First-principles data

Task: estimate the r2SCAN result for Al4Ga3InAs8 in C2.
Answer: lattice constant a 11.45 Å, b 11.46 Å and length of lattice vector c 8.095 Å

Task: estimate the PBEsol result for a (100) film of Al3V2 (~9 Å slab cut parallel to {310} of the cubic parent structure, with Ga occupying the outermost Al sites).
Answer: calculated band-gap energy 0.00 eV

Q: What does HSE06 give for ZnMg3O4(010) in Cm (4.9 Å thick layer)?
A: The mean nearest-neighbor separation is 1.904 Å, the vertical distance between the film's topmost and bottommost nuclei is 3.251 Å and the shortest interatomic distance d_min is 1.872 Å.

Experimentally, FeAl (Pm-3m) has a volume of 12.32 Å³/atom (diffraction).
Q: What does r2SCAN give for iron monoaluminide in Imma?
A: The average volume per atom is 12.7 Å3/atom.

Task: estimate the PBEsol result for Y4HfZrAs5P in Cm.
Answer: formation energy -1.45 eV/atom

Task: estimate the LDA result for Sc5GeTe4(100) in I4/m (18.2 Å thick layer).
Answer: workfunction 3.55 eV

Q: What does LDA give for NbGeTe4 in Cmc2_1 (remark: doubtful: it includes the strain energy of another functional's geometry)?
A: The formation energy is -0.23 eV/atom.

Q: What does HSE06 give for PtPdFe2Hf4Sb4 in I-4?
A: The Hill-averaged shear modulus GH is 77.88 GPa, the Hill Young's modulus EH is 199.8 GPa, the excess enthalpy over a mechanical mixture of I-42d Hf2FePtSb2 and I-42d Hf2FePdSb2 is 0.342 meV per atom, the isotropic Poisson ratio (VRH) is 0.283, the polycrystalline longitudinal sound velocity is 4.750 km s⁻¹ and the S-wave velocity of the polycrystalline material is 2.614 km s⁻¹.